DFT results

crystal	symmetry	system	functional	remark	result	experimental value
Mn3S2Se	Immm	(010) surface, 9.8 Å film	revPBE	-	net moment 1.90 μB/atom	-
α-cristobalite SiO2	P41212	-	rigid-ion Morse (force field)	-	volume 13.3 Å³/atom	volume 14.36 Å³/atom (301 K, diffraction)
(110)-oriented zinc blende AlP surface	#216	3.9 Å film	r2SCAN	-	ionization energy 6.29 eV	-
Si	-	neutral point defect V$_{Si}$, 32-atom cell, from the pure elements	PBE	-	defect formation energy 3.75 eV	Si (Fd-3m): vacancy formation energy 3.6 eV (error 0.5 eV)
(001)-oriented tetragonal GeO$_2$ surface	-	7.3 Å film	HSE06@PBE	-	computed band gap 2.01 eV	bulk GeO2 (rutile, P42/mnm): band gap 4.68 eV
AsS$_2$Sb$_2$	#12	neutral point defect S$_{As}$, 30-atom cell	PBE+D3(BJ)	-	mean outward shift of the defect site's first shell of neighbours 0.054 Å; largest shift of a host atom 0.115 Å	-
(100)-oriented NiSi$_2$Ti surface	#31	3.8 Å film	LDA	-	density of states within about 0.2 eV of the Fermi level 0.594 states/eV per atom	-
MoS$_4$Ti	#187	point defect As$_{S}$ (next to 3 Ti), 1 in 16	PET-MAD-S 1.6 (machine-learned potential)	doubtful: it includes the strain energy of another functional's geometry	substitution energy 2.31 eV	-
CN$_2$Nb$_2$Ta	#44	-	PBE	-	computed band gap 0.00 eV	-
alpha-OSn	-	2D sheet, 1 layer	LDA	-	ionization energy 5.48 eV	OSn (P4/nmm): ionisation energy 4.65 eV (film, p-type, measured in air, photoelectron spectroscopy in air)
CdMgO$_3$Zn	#156	-	PBEsol	-	density 6.489 g/cm³; mean distance to the nearest neighbour 2.166 Å; mean distance from Mg to its 6 nearest neighbours 2.131 Å; mean distance from Cd to its 6 nearest neighbours 2.329 Å	-
ordered GeTe$_{0.5}$Se$_{0.5}$	#160	point defect I$_{Te}$ (site 2 of 2), 1 in 8	PBEsol	-	lattice constant a 4.049 Å; lattice constant c 40.68 Å; mean distance from the doped site to its 6 nearest neighbours 3.081 Å; change in volume per atom 0.536 %	-